Task: estimate the DFT (PBE) result for hexagonal Cu2MoTi in P-6m2.
Answer: density of states within about 0.2 eV of the Fermi level 0.972 states/eV per atom

Measurements on unstrained BN (F-43m) find a volume of 5.91 Å³/atom (diffraction).
Task: estimate the DFT-LDA result for hexagonal BN in P-6m2 ((0001) in-plane biaxial strain of +1.5%).
Answer: volume 8.8 Å³ per atom

Task: estimate the DFT (PBEsol) result for rhombohedral Zr3CN in R3m.
Answer: lattice constant a 3.286 Å, lattice constant c 23.60 Å, density 6.764 g/cm³ and mean distance to the nearest neighbour 2.261 Å

Task: estimate the DFT (PBE) result for trigonal WZrC in P3m1.
Answer: density of states within about 0.2 eV of the Fermi level 0.500 states/eV per atom, mean Fermi velocity 2.109 10⁵ m/s, Drude plasma energy (mean over directions) 1.500 eV, Drude plasma energy (in the basal plane) 1.488 eV, Drude plasma energy (along c) 1.525 eV and resistivity times mean free path, ρλ (mean over directions) 49.42 10⁻¹⁶ Ω m²

Task: estimate the DFT (PBEsol) result for trigonal Ag2AuSb in P3m1 (remark: doubtful).
Answer: mean Fermi velocity 10.87 10⁵ m/s

As measured, AgMg (Pm-3m) has a volume of 17.64 Å³/atom (diffraction).
Q: What does PET-MAD-S 1.6 (machine-learned potential) give for B2 AgMg?
A: The volume is 18.0 Å³ per atom.

Q: What does GFN1-xTB (tight binding) give for cubic Al3InP4 in P-43m?
A: The volume is 22.6 Å³ per atom.

Measurements on RhSc (Pm-3m) find a volume of 16.45 Å³/atom (diffraction).
Q: What does PET-OMAD-S (machine-learned potential) give for rhombohedral RhSc in R-3m?
A: The volume is 16.1 Å³ per atom.

Q: What does WC give for tetragonal CuRhRuTa in P4mm (in the TaRuRhAl lattice)?
A: The density of states within about 0.2 eV of the Fermi level is 0.509 states/eV per atom and the mean Fermi velocity is 3.889 10⁵ m/s.

In experiments on unstrained Sn (I41/amd), the band gap is 0 eV (a metal, no gap).
Task: estimate the revPBE result for β-Sn (-2.4% (001) biaxial strain, out-of-plane dimension fixed).
Answer: theoretical band gap 0.00 eV

Task: estimate the PET-OMAD-S (machine-learned potential) result for MgTe in F-43m.
Answer: Poisson's ratio (Hill average) 0.396, longitudinal speed of sound in a polycrystal 3.721 km/s, transverse speed of sound in a polycrystal 1.544 km/s and elastic Debye temperature 161.5 K

Q: What does MS2 give for tetragonal VZrC2 in P4/mmm?
A: The density of states within about 0.2 eV of the Fermi level is 0.453 states/eV per atom and the mean Fermi velocity is 4.242 10⁵ m/s.

Q: What does DFT (PBEsol) give for CuAu-ordered Ga2AsP in P-4m2?
A: The bulk modulus is 76 GPa.

In experiments on unstrained Zn2CaSb2 (P-3m1), the volume is 25.50 Å³/atom (diffraction).
Task: estimate the r2SCAN meta-GGA result for trigonal Zn2CaSb2 in P-3m1 ((0001) in-plane biaxial strain of -0.5%).
Answer: volume 25.3 Å³ per atom

Q: What does DFT (PBEsol) give for trigonal CuAl2 in P-3m1?
A: The resistivity times mean free path, ρλ (in the basal plane) is 8.889 10⁻¹⁶ Ω m² and the resistivity times mean free path, ρλ (along c) is 13.21 10⁻¹⁶ Ω m².

Experiment gives unstrained SiO2 (P3121) a volume of 12.58 Å³/atom (diffraction).
Q: What does PET-OMAD-S+D3(BJ) (machine-learned potential) give for β-cristobalite SiO2 in I-42d (uniaxially strained by -1% along [001])?
A: The volume is 14.4 Å³ per atom.